D023 ZrAl3 (I4/mmm): theory against experiment

C12. Calculations give 77.22 GPa with EAM (force field), 55.22 GPa with PET-OMat-S (machine-learned potential), 64.88 GPa with PBE and 69.6 GPa with r2SCAN. Experiment gives 70.5 GPa (295 K).

Young's modulus. Calculations give 198.5 GPa with PBE, 214 GPa with r2SCAN and 182.2 GPa with PET-OMat-S (machine-learned potential). In the lab it is 200 GPa (295 K, Berkovich nanoindentation).

Volume. Calculations give 17.46 Å³/atom with PBE, 17.13 Å³/atom with r2SCAN+rVV10, 16.53 Å³/atom with LDA, 18.1 Å³/atom with BLYP, 17.32 Å³/atom with rev-vdW-DF2, 17.26 Å³/atom with vdW-DF3-opt2, 17.21 Å³/atom with PBE0, 17.12 Å³/atom with OFR2, 17.23 Å³/atom with HSE06, 17.49 Å³/atom with SevenNet-l3i5 (machine-learned potential), 16.52 Å³/atom with revPBE+D3, 18.47 Å³/atom with EAM (force field), 17.2 Å³/atom with r2SCAN and 17.07 Å³/atom with PBEsol. Measurements give 17.28 Å³/atom (diffraction) and 17.34 Å³/atom (diffraction).

Lattice constant a. Calculations give 4.035 Å with revPBE, 3.998 Å with vdW-DF-cx, 3.99 Å with r2SCAN+D4, 3.985 Å with PBEsol, 4.013 Å with PBE, 3.997 Å with PBE0, 4.016 Å with optB88-vdW, 3.998 Å with r2SCAN, 3.992 Å with revTPSS, 3.996 Å with r2SCANh, 3.994 Å with HSE06, 3.979 Å with r2SCAN+D3, 3.953 Å with LDA and 3.98 Å with HSEsol. Experiment gives 3.998 Å (diffraction), 4.01 Å (ZrAl3 type (D0_23)), 4.014 Å (tetragonal) and 4.011 Å (ZrAl3 type (DO23)).

C11. Calculations give 191.6 GPa with PET-OMat-S (machine-learned potential), 69.61 GPa with EAM (force field), 209.3 GPa with PBE and 223 GPa with r2SCAN. In the lab it is 208.8 GPa (295 K).

Band gap. Calculations give 0.00 eV with BLYP, 0.00 eV with WC, 0.00 eV with PBE, 0.00 eV with r2SCAN, 0.00 eV with revTPSS, 0.00 eV with optB88-vdW, 0.00 eV with PW91, 0.00 eV with AM05, 0.00 eV with r2SCAN+D3(BJ), 0.00 eV with rSCAN, 0.00 eV with LAK, 0.00 eV with PBE+SOC, 0.00 eV with PBEsol and 0.00 eV with LDA. Measurements give 0 eV (tetragonal, a metal, no gap).

Melting point. Calculations give 1900 K with r2SCAN and 1952 K with PET-MAD corrected by r2SCAN, by thermodynamic integration, by a potential corrected by DFT. Measurements give 1853 K.